Task: estimate the PBEsol result for the Sc-Ga compound ScGa (space group Cmcm, orthorhombic) (remark: without LO-TO splitting).
Answer: highest phonon wavenumber at q = 0 (without LO–TO splitting) 244 1/cm

Q: What does r²SCAN give for Sr3Hg2Mg2P4 (space group P-3m1) (remark: without LO-TO splitting)?
A: The highest phonon wavenumber at q = 0 (without LO–TO splitting) is 331 1/cm.

Q: What does LDA give for titanium nitride bromide (space group R-3m, rhombohedral) (remark: without LO-TO splitting)?
A: The highest phonon wavenumber at q = 0 (without LO–TO splitting) is 636 1/cm.

Task: estimate the PBEsol result for the Ta-Rh compound Ta5Rh (space group P4/mmm, tetragonal) (biaxially strained by -1% in the (001) plane) (remark: without LO-TO splitting).
Answer: highest phonon wavenumber at q = 0 (without LO–TO splitting) 190 1/cm

Task: estimate the PBEsol result for WPt (space group Pmma) (remark: without LO-TO splitting).
Answer: highest phonon wavenumber at q = 0 (without LO–TO splitting) 187 1/cm

Task: estimate the r²SCAN result for ordered In0.5Al0.5P (space group P3m1, trigonal) (biaxially strained by +3% in the (0001) plane) (remark: without LO-TO splitting).
Answer: highest phonon wavenumber at q = 0 (without LO–TO splitting) 408 1/cm

Task: estimate the r²SCAN result for Ba3GeO (space group Imma, orthorhombic) (remark: without LO-TO splitting).
Answer: highest phonon wavenumber at q = 0 (without LO–TO splitting) 305 1/cm

Task: estimate the r²SCAN result for Y2Ni2Al (space group Immm) (on the lattice of Er2Ni2Al) (remark: without LO-TO splitting).
Answer: highest phonon wavenumber at q = 0 (without LO–TO splitting) 311 1/cm

Q: What does LDA give for kawazulite (Bi2Te2Se) (uniaxial strain ∥ [1-100]: +1.5%) (remark: without LO-TO splitting)?
A: The highest phonon wavenumber at q = 0 (without LO–TO splitting) is 150 1/cm.
When unstrained Bi2Te2Se (R-3m) is measured, the highest zone-centre phonon is 154.7 cm⁻¹ (4 K, Raman scattering).

Q: What does PET-OMat-S (machine-learned potential) give for Ti4PtLi (space group P4/mmm) (-1.6% biaxial strain in the (110) plane) (remark: without LO-TO splitting)?
A: The highest phonon wavenumber at q = 0 (without LO–TO splitting) is 388 1/cm.

Task: estimate the PET-OMAD-S (machine-learned potential) result for TiRhPt (space group Imm2) (remark: without LO-TO splitting).
Answer: highest phonon wavenumber at q = 0 (without LO–TO splitting) 214 1/cm

Task: estimate the PET-OMAD-S (machine-learned potential) result for the Ti-Mo compound TiMo3 (space group P4/mmm, tetragonal) (remark: without LO-TO splitting).
Answer: highest phonon wavenumber at q = 0 (without LO–TO splitting) 300 1/cm